Calculations on Ga2O2ClBr [Pmm2] with vdW-DF-C09 yield an average electron effective mass of 0.33 m0. With PBEsol+DMFT, we obtain for MgCoPtIn [P4/mmm, #123] a calculated VBM–CBM gap of 0.00 eV. With AM05, we obtain for W2AlInO8 [Cm, #8] a volume of 11.0 Å³ per atom. With r2SCAN meta-GGA, we obtain for NaGaS2 [I-42d] (on the lattice of AgGaS2) an elastic stiffness coefficient c11 of 84.31 GPa, an elastic stiffness coefficient c12 of 63.43 GPa, an elastic stiffness coefficient c13 of 62.71 GPa, an elastic stiffness coefficient c33 of 66.95 GPa and an elastic stiffness coefficient c44 of 16.52 GPa. With MACE-MPA-0 (machine-learned potential), we obtain for Ba2Ca2As2O [I4/mmm] a heat of formation of -1.75 eV/atom. With r2SCAN meta-GGA, we obtain for PrAgAl3 [I4mm, #107] (remark: doubtful: the cell isn't fully relaxed) a net magnetization of 0.49 μB per atom. With HSE06 hybrid DFT, we obtain for zirconium titanate (ZrTiO4) [I41md, #109] (at 3 gigapascals) a calculated smallest direct gap of 4.157 eV. In experiments on ZrTiO4 (alloy, Pbcn) at ambient pressure, the band gap is 3.65 eV (diffuse reflectance at room temperature). Calculations on BaSrSb2O6 [Cm, #8] with HSE06 hybrid DFT yield a calculated smallest direct gap of 2.654 eV and a median energy of optical excitations of 7.218 eV.